DFT results

- ScNaSe₂ in I4₁/amd, #141: PET-MAD-S 1.6 (machine-learned potential) energy of formation -1.8 eV/atom
- α-quartz silica, -0.75% biaxial strain in the (11-20) plane: PBE+D3(BJ) mean electron mass 0.49 m_e; vs measured: SiO2 (amorphous): electron mass = 0.5 m_e (film, tunnelling effective mass, thermally grown thin oxide, Fowler-Nordheim tunnelling)
- CuCoAl2 in Fm-3m: GGA-PBEsol density of states within about 0.2 eV of the Fermi level 0.515 states/eV per atom, mean Fermi velocity 5.523 10⁵ m/s
- HgCs₂F₄ in I4/mmm, #139: SevenNet-0+D3(BJ) (machine-learned potential) energy of formation -2.2 eV/atom
- AlGa₅P₆ in P3m1, #156, -0.5% biaxial strain in the (0001) plane: GGA-PBE lowest optical phonon at the zone centre (negative if imaginary) 48.98 cm⁻¹, mean electronic relative permittivity 9.934
- MoTaC₂ in P4/mmm, #123, -2% uniaxial strain along [110]: PET-MAD-S 1.6 (machine-learned potential) energy relative to the unstrained cell 8.849 meV/atom, uniaxial stress, positive in tension -13.49 GPa
- Janus SnSSe in P3m1: PBE+D3(BJ) lattice constant a 3.755 Å, lattice constant c 5.905 Å, density 5.292 g/cm³, mean distance to the nearest neighbour 2.644 Å, shortest distance from Sn to its first shell of neighbours 2.616 Å, longest distance from Sn to its first shell of neighbours 2.699 Å
- rock-salt RbCl in Fm-3m: r²SCAN melting point 895.3 K; vs measured: melting point = 726 °C
- lead(II) oxide, atomically thin sheet, +2% uniaxial strain along a shortest lattice vector, other dimensions held: GGA-PBE electron affinity 2.1 eV
- Pd₄GeSi₃ in Pm, #6, -3% biaxial strain in the (010) plane: GGA-PBE density of states within about 0.2 eV of the Fermi level 0.236 states/eV per atom, energy relative to the unstrained cell 12.90 meV/atom, mean in-plane stress, positive in tension -4.703 GPa
- Ta₂LiNaS₆ in R32, #155, at 10 GPa: GGA-PBEsol lattice constant a 6.350 Å, lattice constant c 15.34 Å, density 5.433 g/cm³, mean distance to the nearest neighbour 2.344 Å, shortest distance from Ta to its first shell of neighbours 2.340 Å, longest distance from Ta to its first shell of neighbours 2.384 Å
- La2NiMnS6 in Fm-3m, at 2.5 GPa: GGA-PBEsol density of states within about 0.2 eV of the Fermi level 0.327 states/eV per atom, spin polarisation near the Fermi level -12.67 %, largest spin moment on one atom 2.833 μB
- BiAgLi₂ in Cmcm, #63: r²SCAN (remark: doubtful; without LO-TO splitting) top optical phonon 342 cm-1
- ReVSe₄ in P6̄m2, #187, at 6 GPa: rev-vdW-DF2 density of states within about 0.2 eV of the Fermi level 0.807 states/eV per atom, largest spin moment on one atom 0.000 μB
- VTa₂C₂Si in I4mm, #107, on the lattice of Ta2NbC2Si: GGA-PBEsol mean distance to the nearest neighbour 2.202 Å, mean distance from the V site to its 5 nearest neighbours 2.152 Å
- orthorhombic strontium hydride: GGA-PBE volume 15 Å³/atom; vs measured: volume = 14.93 Å³/atom (293 K, diffraction)